Computed values

[DFT (r2SCAN)] AuIr (space group P-6m2, No. 187): cell volume per atom = 15.9 Å³/atom
[DFT-PBEsol] A15 GaNb3 (space group Pm-3n, No. 223): cell volume per atom = 16.8 Å³/atom; vs experiment: volume = 17.21 Å³/atom (diffraction)
[DFT-PBE] fluorite-type PtSn2: cell volume per atom = 23.4 Å³/atom; vs experiment: volume = 22.25 Å³/atom (diffraction)
[MACE-MPA-0 (machine-learned potential)] AlB2-type B2Ta: cell volume per atom = 9.2 Å³/atom; vs experiment: volume = 8.93 Å³/atom (diffraction)
[DFT-PBEsol] Al2AsP (space group P-4m2, No. 115): cell volume per atom = 21.6 Å³/atom
[PET-OMAD-S (machine-learned potential)] HfSSi (space group P4/nmm, No. 129): cell volume per atom = 16.2 Å³/atom; vs experiment: volume = 16.52 Å³/atom (diffraction)
[AM05] LiPt7 (space group Fm-3m, No. 225): cell volume per atom = 14.4 Å³/atom; vs experiment: volume = 14.41 Å³/atom (diffraction)
[WC] fluorite CdF2 (space group Fm-3m, No. 225): cell volume per atom = 13.0 Å³/atom; vs experiment: volume = 13.03 Å³/atom (diffraction)
[GFN1-xTB (tight binding)] fluorite-type CoSi2 (space group Fm-3m), at 2 GPa: cell volume per atom = 13.5 Å³/atom; vs experiment: CoSi2 (Fm-3m) at ambient pressure: volume = 12.87 Å³/atom (diffraction)
[DFT-PBE] GaInN2 (space group P3m1, No. 156): cell volume per atom = 13.9 Å³/atom
[DFT-PBEsol] galena (PbS) (space group Fm-3m), started as rocksalt: cell volume per atom = 25.6 Å³/atom; vs experiment: volume = 25.91 Å³/atom (150 K, diffraction)
[EAM (force field)] TaW2 (space group Fmmm): cell volume per atom = 16.4 Å³/atom
[DFT-PBE] AlBP2 (space group P3m1, No. 156): cell volume per atom = 16.1 Å³/atom
[DFT-PBEsol] α-Ti (space group P63/mmc), +3% biaxial strain in the (0001) plane: cell volume per atom = 17.3 Å³/atom; vs experiment: unstrained Ti (P63/mmc): volume = 17.66 Å³/atom (diffraction)
[DFT-PBEsol] AlBaGeH (space group P3m1, No. 156): cell volume per atom = 20.7 Å³/atom; vs experiment: volume = 21.32 Å³/atom (300 K, diffraction)
[PET-OMAD-S (machine-learned potential)] Cl6Cs2Ti (space group Fm-3m, No. 225): cell volume per atom = 29.4 Å³/atom; vs experiment: volume = 29.64 Å³/atom (diffraction)
[DFT-PBE] wurtzite CSi, at 6 GPa: cell volume per atom = 10.2 Å³/atom; vs experiment: CSi (P63mc) at ambient pressure: volume = 10.34 Å³/atom (diffraction)
[DFT (LDA)] C2SiTi (space group P3m1, No. 156), +1.5% uniaxial strain along [11-20]: cell volume per atom = 11.4 Å³/atom
[revPBE] CaPt5 (space group P6/mmm): cell volume per atom = 18.8 Å³/atom
[DFT-PBEsol] Cu3Au-type Pt3Zn: cell volume per atom = 14.5 Å³/atom; vs experiment: volume = 14.75 Å³/atom (diffraction)
[DFT-PBEsol] rutile IrO2, -1.5% biaxial strain in the (100) plane: cell volume per atom = 10.4 Å³/atom; vs experiment: unstrained IrO2 (P42/mnm): volume = 10.68 Å³/atom (diffraction)
[PET-OMAD-S (machine-learned potential)] C2MoZr (space group P-6m2, No. 187): cell volume per atom = 11.2 Å³/atom
[DFT (LDA)] MoTa3 (space group Fm-3m, No. 225): cell volume per atom = 16.5 Å³/atom
[PET-OMAD-S (machine-learned potential)] rock-salt FNa: cell volume per atom = 12.6 Å³/atom; vs experiment: volume = 12.44 Å³/atom (303 K, diffraction)